DFT results

Q: What does HSE06+D3 give for SnIBr2 in C2/m (-1% biaxial strain in the (001) plane)?
A: The lattice constant a is 7.345 Å, the lattice constant b is 12.26 Å, the lattice constant c is 8.720 Å, the density is 3.645 g/cm³, the mean distance to the nearest neighbour is 2.516 Å and the shortest distance from Br to its first shell of neighbours is 2.469 Å.

Experimentally, unstrained Li3N (P6/mmm) has a density of 1.27 g/cm³. Experimentally, unstrained Li3N (α, P6/mmm) has a = 3.648, c = 3.875 Å.
Q: What does DFT (r2SCAN) give for Li3N in No. 191 (under biaxial strain of +1% in the (0001) plane)?
A: The lattice constant a is 3.645 Å, the lattice constant c is 3.852 Å, the density is 1.304 g/cm³, the mean distance to the nearest neighbour is 2.015 Å, the shortest distance from Li to its first shell of neighbours is 1.926 Å and the longest distance from Li to its first shell of neighbours is 2.105 Å.

Task: estimate the hybrid DFT (HSE06) result for In3Al2Sb3As2 in Cm (+2% biaxial strain in the (001) plane).
Answer: lattice constant a 14.85 Å, lattice constant b 4.473 Å, lattice constant c 10.67 Å, density 4.986 g/cm³, mean distance to the nearest neighbour 2.608 Å and shortest distance from In to its first shell of neighbours 2.677 Å

Measurements on KO (Cmce) find a = 6.736, b = 7.001, c = 6.479 Å (diffraction, on the paper's own axes). Measurements on unstrained KO (Cmce) find a density of 2.4 g/cm³.
Q: What does hybrid DFT (HSE06) give for KO in No. 64 (+0.75% uniaxial strain parallel to [100])?
A: The lattice constant a is 6.796 Å, the lattice constant b is 6.989 Å, the lattice constant c is 6.491 Å, the density is 2.374 g/cm³, the mean distance to the nearest neighbour is 2.090 Å and the shortest distance from O to its first shell of neighbours is 1.493 Å.

Q: What does DFT (r2SCAN) give for V8CrMo in No. 12?
A: The lattice constant a is 12.19 Å, the lattice constant b is 4.196 Å, the lattice constant c is 5.233 Å, the density is 6.961 g/cm³, the mean distance to the nearest neighbour is 2.538 Å and the β of the conventional cell is 98.09 °.

Task: estimate the hybrid DFT (HSE06) result for GeC in No. 156.
Answer: lattice constant a 3.223 Å, lattice constant c 36.91 Å, density 5.928 g/cm³, mean distance to the nearest neighbour 1.974 Å, shortest distance from Ge to its first shell of neighbours 1.973 Å and longest distance from Ge to its first shell of neighbours 1.983 Å

Task: estimate the hybrid DFT (HSE06) result for AuInS2 in No. 84 (under biaxial strain of -0.5% in the (001) plane).
Answer: lattice constant a 6.350 Å, lattice constant c 6.781 Å, density 4.565 g/cm³, mean distance to the nearest neighbour 2.351 Å, shortest distance from S to its first shell of neighbours 2.300 Å and longest distance from S to its first shell of neighbours 2.505 Å

Q: What does DFT (r2SCAN) give for Ga5P2AsSb2 in No. 119 (under biaxial strain of -3% in the (001) plane)?
A: The lattice constant a is 3.956 Å, the lattice constant c is 29.55 Å, the density is 5.235 g/cm³, the mean distance to the nearest neighbour is 2.446 Å, the shortest distance from Sb to its first shell of neighbours is 2.569 Å and the longest distance from Sb to its first shell of neighbours is 2.578 Å.

Experimentally, NdGaO3 (Pnma) has a = 5.498 Å (295 K, X-ray Bond method, on the paper's own axes). Experimentally, unstrained NdGaO3 (orthorhombic, Pnma) has a density of 7.57 g/cm³ (single crystal).
Task: estimate the DFT-PBEsol result for perovskite NdGaO3 (under biaxial strain of +1% in the (001) plane).
Answer: lattice constant a 5.564 Å, lattice constant b 7.742 Å, lattice constant c 5.355 Å, density 7.542 g/cm³, mean distance to the nearest neighbour 2.052 Å and shortest distance from Nd to its first shell of neighbours 2.336 Å

Task: estimate the HSE06+D3 result for LiCdI3 in No. 12 (-1.6% uniaxial strain parallel to [100]).
Answer: lattice constant a 14.43 Å, lattice constant b 4.332 Å, lattice constant c 12.07 Å, density 4.413 g/cm³, mean distance to the nearest neighbour 2.804 Å and shortest distance from Li to its first shell of neighbours 2.828 Å

Task: estimate the DFT (r2SCAN) result for WMo3 in No. 10.
Answer: lattice constant a 2.741 Å, lattice constant b 4.461 Å, lattice constant c 5.237 Å, density 12.42 g/cm³, mean distance to the nearest neighbour 2.731 Å and β of the conventional cell 100.1 °

When ZrO2 (phase not stated) is measured, the density is 5.7 g/cm³ (298 K).
Task: estimate the DFT-PBEsol result for anatase-type ZrO2.
Answer: lattice constant a 4.001 Å, lattice constant c 10.66 Å, density 4.796 g/cm³ and mean distance to the nearest neighbour 2.067 Å

Task: estimate the DFT (r2SCAN) result for Sc2Ag2Cu2MgIn in No. 115 (remark: doubtful: the k-mesh, or the interpolation on it, may be too coarse).
Answer: lattice constant a 4.606 Å and lattice constant c 6.637 Å

Q: What does DFT (r2SCAN) give for SnCd4Se4Te in No. 160 (under biaxial strain of +2.4% in the (0001) plane)?
A: The lattice constant a is 4.217 Å, the lattice constant c is 49.39 Å, the density is 6.625 g/cm³, the mean distance to the nearest neighbour is 2.908 Å, the shortest distance from Se to its first shell of neighbours is 2.857 Å and the longest distance from Se to its first shell of neighbours is 2.989 Å.

Q: What does DFT (r2SCAN) give for WCr2PtC in No. 123 (under biaxial strain of +0.5% in the (001) plane)?
A: The lattice constant a is 3.963 Å, the lattice constant c is 4.071 Å, the density is 12.85 g/cm³, the mean distance to the nearest neighbour is 2.156 Å, the shortest distance from C to its first shell of neighbours is 1.982 Å and the longest distance from C to its first shell of neighbours is 2.036 Å.

Task: estimate the hybrid DFT (HSE06) result for Pb3MoO6 in No. 12.
Answer: lattice constant a 9.929 Å, lattice constant b 5.775 Å, lattice constant c 6.369 Å, density 8.710 g/cm³, mean distance to the nearest neighbour 2.067 Å and β of the conventional cell 121.9 °

As measured, U2RuGa8 (P4/mmm) has a = 4.293, c = 11.059 Å (diffraction).
Task: estimate the DFT-PBEsol result for U2RuGa8 in No. 123 (remark: not the ground state).
Answer: lattice constant a 4.245 Å, lattice constant c 10.87 Å, density 9.623 g/cm³, mean distance to the nearest neighbour 2.745 Å, shortest distance from U to its first shell of neighbours 2.923 Å and longest distance from U to its first shell of neighbours 3.355 Å

Q: What does DFT (r2SCAN) give for LaRu2FeO6 in No. 146 (under biaxial strain of -1.2% in the (0001) plane)?
A: The lattice constant a is 5.348 Å, the lattice constant c is 14.04 Å, the density is 7.062 g/cm³, the mean distance to the nearest neighbour is 2.044 Å, the shortest distance from Fe to its first shell of neighbours is 2.033 Å and the longest distance from Fe to its first shell of neighbours is 2.139 Å.

Task: estimate the DFT-PBEsol result for CrTi2HfN4 in No. 160 (at 6 GPa).
Answer: lattice constant a 3.024 Å, lattice constant c 28.53 Å, density 8.428 g/cm³, mean distance to the nearest neighbour 2.095 Å, shortest distance from Ti to its first shell of neighbours 2.099 Å and longest distance from Ti to its first shell of neighbours 2.122 Å

Task: estimate the DFT (r2SCAN) result for Pd5Ni4 in No. 71 (+2% uniaxial strain parallel to [100]).
Answer: lattice constant a 2.772 Å, lattice constant b 8.088 Å, lattice constant c 10.73 Å, density 10.59 g/cm³, mean distance to the nearest neighbour 2.568 Å and shortest distance from Pd to its first shell of neighbours 2.547 Å

Task: estimate the DFT (r2SCAN) result for TaWMo2Co12 in P-6m2 (+2% biaxial strain in the (0001) plane).
Answer: lattice constant a 5.176 Å, lattice constant c 8.082 Å, density 11.19 g/cm³, mean distance to the nearest neighbour 2.491 Å, shortest distance from W to its first shell of neighbours 2.529 Å and longest distance from W to its first shell of neighbours 2.588 Å

Task: estimate the hybrid DFT (HSE06) result for Ga2AsP in No. 26.
Answer: lattice constant a 3.930 Å, lattice constant b 6.803 Å, lattice constant c 6.469 Å, density 4.711 g/cm³ and mean distance to the nearest neighbour 2.389 Å

Q: What does r²SCAN+D3(BJ) give for HfZr2Se6 in No. 163 (under biaxial strain of -1% in the (0001) plane)?
A: The lattice constant a is 6.467 Å, the lattice constant c is 12.41 Å, the density is 6.166 g/cm³, the mean distance to the nearest neighbour is 2.661 Å, the shortest distance from Zr to its first shell of neighbours is 2.681 Å and the longest distance from Zr to its first shell of neighbours is 2.681 Å.

Q: What does DFT-PBEsol give for Ba3La3YO9 in No. 146?
A: The lattice constant a is 6.228 Å, the lattice constant c is 26.66 Å, the density is 5.907 g/cm³ and the mean distance to the nearest neighbour is 2.365 Å.